With HSE06+D3, we obtain for MgB4 (magnesium boride) (#62) a computed bandgap energy of 0.70 eV. In the lab, AgGa0.5In0.5Te2 (alloy, I-42d) shows a band gap of 1.16 eV (film, 295 K, optical absorption edge). Calculations on Ag2InGaTe4 (silver indium gallium telluride) (#82) with r2SCAN+rVV10 yield a computed bandgap energy of 0.69 eV. Calculations on Ge3As2O9 (#176) with HSE06+D3 yield a computed bandgap energy of 5.12 eV. With HSE06 hybrid DFT, we obtain for wolframite InTaO4 a computed bandgap energy of 5.35 eV. With HSE06 hybrid DFT, we obtain for AgHg2AlS4 (silver mercury aluminum sulfide) (#121) a computed bandgap energy of 1.61 eV. Calculations on SrCd4O5 (strontium cadmium oxide) (#87) with HSE06 hybrid DFT yield a computed bandgap energy of 1.64 eV. Experiment gives SrZnSnSe4 (orthorhombic) a band gap of 2.14 eV. Calculations on SrZnSnSe4 (strontium zinc tin selenide) (#40) with r2SCAN meta-GGA yield a computed bandgap energy of 2.14 eV. With HSEsol, we obtain for columbite-type CdV2O6 a computed bandgap energy of 3.82 eV. With HSE06 hybrid DFT, we obtain for stannite CuZn2InS4 a computed bandgap energy of 2.05 eV. When FeNb2O6 (Pbcn) is measured, the band gap is 2.08 eV (columbite, Fe2+ to Nb5+ charge transfer). Calculations on columbite FeNb2O6 with HSE06 hybrid DFT yield a computed bandgap energy of 2.00 eV. Calculations on NdCrB4 (neodymium chromium boride) (#55) (spin polarization neglected) with r2SCAN meta-GGA (remark: 4f levels left out) yield a computed bandgap energy of 0.13 eV. Calculations on InPF6 (#148) with HSE06 hybrid DFT yield a computed bandgap energy of 5.77 eV. When GeTe (R3m) is measured, the optical gap is 0.8 eV (crystalline, approximate absorption edge, probably Burstein-shifted above the true gap). With HSE06 hybrid DFT, we obtain for GeTe (Cmcm) a computed bandgap energy of 0.00 eV. Calculations on Al2AsP (P-4m2) with G0W0 with spin-orbit coupling yield a computed bandgap energy of 2.22 eV. With DD-r2SCANH with spin-orbit coupling, we obtain for AgCd2InS4 (silver cadmium indium sulfide) (#121) a computed bandgap energy of 2.14 eV. With HSE06 hybrid DFT, we obtain for AgMg2AlS4 (silver magnesium aluminum sulfide) (#121) a computed bandgap energy of 3.55 eV. Calculations on SrCaYBiO6 (#2) with DD-RSH-CAM with spin-orbit coupling yield a computed bandgap energy of 5.20 eV. Calculations on CuGeAsS (Pmn21) with HSE06 hybrid DFT yield a computed bandgap energy of 0.85 eV. As measured, SnNb2O6 (C2/c) has a band gap of 2.3 eV. Calculations on foordite SnNb2O6 with DD-r2SCANH with spin-orbit coupling yield a computed bandgap energy of 2.83 eV. As measured, LuVO4 (I41/amd) has an optical gap of 3.76 eV (at an unstated temperature, by optical absorption, on a single crystal). With DD-RSH-CAM with spin-orbit coupling, we obtain for scheelite-type LuVO4 (I41/a) a computed bandgap energy of 5.36 eV. Calculations on Na2ZnSi2O6 (C2/c) with HSE06 hybrid DFT yield a computed bandgap energy of 5.53 eV. Measurements on YNi4B (P6/mmm) find a band gap of 0 eV (a metal, no gap). With r2SCAN meta-GGA, we obtain for YNi4B (yttrium nickel boride) (#191) a computed bandgap energy of 0.00 eV. Calculations on SrMg2F6 (strontium magnesium fluoride) (#162) with DD-r2SCANH with spin-orbit coupling yield a computed bandgap energy of 13.43 eV. With DFT (PBEsol), we obtain for pyrochlore Bi2Ru2O7 a computed bandgap energy of 0.00 eV. With HSE06 hybrid DFT, we obtain for V3Si2O8 (#64) a computed bandgap energy of 1.77 eV. With r2SCAN meta-GGA, we obtain for BeSiAsP (#24) a computed bandgap energy of 1.16 eV. Calculations on YRhGa3Ge (yttrium rhodium gallium germanide) (#139) (spin polarization neglected) with r2SCAN meta-GGA yield a computed bandgap energy of 0.00 eV. Calculations on Si2BP (#122) with DD-RSH-CAM yield a computed bandgap energy of 0.91 eV. With HSE06 hybrid DFT, we obtain for HfZrSeS5 (#6) a computed bandgap energy of 1.79 eV. With r2SCAN+D4, we obtain for ordered BiTe0.5Se2.5 (#11) a computed bandgap energy of 1.28 eV. With TASK, we obtain for Hf3MoN6 (hafnium molybdenum nitride) (#36) a computed bandgap energy of 2.23 eV. With DFT (PBEsol), we obtain for Ca3Re4Ge4 (calcium rhenium germanide) (#217) a computed bandgap energy of 0.00 eV.